[DFT (PBEsol)] PdSb2 (space group Pa-3): V/N = 22.5 A^3/atom [experiment: volume 22.45 Å³/atom (diffraction)]
[DFT (PBE)] NbP (niobium phosphide) (space group I4₁md, No. 109), -3% (001) biaxial strain: V/N = 15.5 A^3/atom